monoclinic C6H4FNO (P21)
functional: r2SCAN+D3(BJ)
atomic volume: 10.0 Å^3/atom

monoclinic MnPtSi2 (P21), no spin
functional: DFT-PBEsol
atomic volume: 12.9 Å^3/atom

trigonal CaYPd2As2 (P-3m1)
functional: optB88-vdW
atomic volume: 21.1 Å^3/atom

LiCu3ZrTe4 (P-43m)
functional: LAK
atomic volume: 27.7 Å^3/atom

Pu2SOF2 (I222)
functional: DFT-r2SCAN
atomic volume: 17.6 Å^3/atom

hexagonal GdF3 (gadolinium(III) fluoride) (P63/mmc)
functional: DFT-PBEsol
atomic volume: 11.9 Å^3/atom

orthorhombic HfTi2VO8 (C222)
functional: DFT-r2SCAN
atomic volume: 11.9 Å^3/atom

monoclinic MnPtPdNi (P2/m)
functional: DFT-PBEsol
atomic volume: 13.5 Å^3/atom

carbon dioxide-III, at 6 GPa
functional: HSE06+D3
atomic volume: 11.1 Å^3/atom
measured: CO2 (Pa-3) at ambient pressure: volume 14.82 Å³/atom (150 K, diffraction)

hexagonal HfCuIn (P-62m), +1.5% biaxial strain in the (0001) plane
functional: PET-OMat-S (machine-learned potential)
atomic volume: 18.5 Å^3/atom

tetragonal MgCuZn2O4 (I-42m), at 2 GPa
functional: DFT-r2SCAN
atomic volume: 11.6 Å^3/atom

monoclinic SrLaAsSe (C2)
functional: DFT-r2SCAN
atomic volume: 30.5 Å^3/atom

orthorhombic GeBi2S2Te2 (Pmm2)
functional: DFT-PBEsol
atomic volume: 29.2 Å^3/atom

tetragonal Zr3ZnIn2 (P4/mmm)
functional: DFT-r2SCAN
atomic volume: 20.6 Å^3/atom

orthorhombic Nb3Ru5Ni4 (Pmmm), -3% biaxial strain in the (100) plane
functional: DFT-r2SCAN
atomic volume: 13.0 Å^3/atom

Ti2NbMoS8 (Pmm2)
functional: r2SCAN+rVV10
atomic volume: 19.1 Å^3/atom

cubic Rb3AsS4 (rubidium thioarsenate) (I-43m)
functional: DFT-PBEsol
atomic volume: 30.8 Å^3/atom

hexagonal InSH (P-6m2)
functional: WC
atomic volume: 14.2 Å^3/atom

orthorhombic TaWO4 (Pmn21)
functional: DFT-PBEsol
atomic volume: 11.4 Å^3/atom

monoclinic InLaAu2Zn2 (C2/m)
functional: DFT-PBEsol
remark: doubtful: it relaxed to a cell whose proportions differ from the given one's by over 8%
atomic volume: 20.3 Å^3/atom

rhombohedral ZnS2C2Se6F6 (R-3), at 4 GPa
functional: r2SCAN+D3(BJ)
atomic volume: 16.7 Å^3/atom

monoclinic Au2Cu3 (C2/m)
functional: DFT-PBEsol
atomic volume: 13.8 Å^3/atom

tetragonal RhAl5 (P4/mmm)
functional: OFR2
atomic volume: 15.1 Å^3/atom

cubic KYbBr3 (Pm-3m)
functional: DFT-HSE06
atomic volume: 35.9 Å^3/atom

KAgHgS2 (C2/m), -3% biaxial strain in the (010) plane
functional: DFT-PBEsol
atomic volume: 25.1 Å^3/atom

orthorhombic Ta3NbW2Ag2 (Pmm2)
functional: DFT-r2SCAN
atomic volume: 17.3 Å^3/atom

orthorhombic Ti3Ru4Ge4 (Immm)
functional: PET-OMAD-S (machine-learned potential)
atomic volume: 15.2 Å^3/atom

C22H24S2 (P-1), at 2 GPa
functional: rVV10
atomic volume: 8.1 Å^3/atom
measured: C22H24S2 (P-1) at ambient pressure: volume 9.79 Å³/atom (300 K, diffraction)

hexagonal Sc3As2Se (P63/mmc)
functional: DFT-r2SCAN
atomic volume: 20.7 Å^3/atom

hcp aluminium
functional: DFT-PBEsol
remark: doubtful: the k-mesh, or the interpolation on it, may be too coarse
atomic volume: 16.3 Å^3/atom
measured: Al (Fm-3m): volume 16.41 Å³/atom (diffraction)

rhombohedral Hf5Al2C3 (R-3m)
functional: vdW-DF-C09
atomic volume: 15.6 Å^3/atom

gamma-Nb4N3 (I4/mmm), -1.5% uniaxial strain along [110]
functional: DFT-PBEsol
atomic volume: 11.6 Å^3/atom